Computed values

With HSE06@PBE, we obtain for ordered Sb2Se1.5Te1.5 (Pmn21) (remark: doubtful: the k-points may have missed a band edge, or a crossing of bands) a calculated band gap E_g of 0.63 eV. In experiments on Sb2Se1.5Te1.5 (alloy), the optical gap is 0.09 eV (optical properties).
Calculations on RuCoSi2 (P21) with SevenNet-l3i5 (machine-learned potential) yield a Voigt–Reuss–Hill shear modulus of 68.94 GPa and a Hill-averaged Young's modulus of 184.8 GPa.
With HSE06@PBE, we obtain for the (101) surface of rutile GeO2 (film thickness 4.8 Å) a calculated band gap E_g of 5.27 eV. When bulk GeO2 (rutile, P42/mnm) is measured, the band gap is 4.68 eV (10 K, optical absorption).
With PBEsol, we obtain for the (110) surface of NiCoSi2 (Pmm2) (film thickness 6.5 Å) a surface energy σ of 1.52 J/m2.
Calculations on an atomically thin sheet of GeBi2Te4 (R3m) (layer count 1) with r2SCAN+rVV10 yield a formation energy per atom of -0.14 eV atom⁻¹.
With PBE, we obtain for the (001) surface of scheelite-type MoSrO4 (I41/a) (film thickness 9.1 Å) an ionization potential (IP) of 7.20 eV.
With r2SCAN, we obtain for a neutral germanium monovacancy (V_Ge) in zincblende Si0.5Ge0.5 (54-atom host supercell) an average outward displacement of the defect's nearest neighbors of -0.165 angstrom and a max. displacement of host atoms of 0.165 angstrom.
With LDA, we obtain for a phosphorus-for-sulfur substitution (P_S) in ordered ZnS0.5Te0.5 (R3m) (1 out of 7) (remark: doubtful: it includes the strain energy of another functional's geometry) a ΔE_sub of 1.45 eV.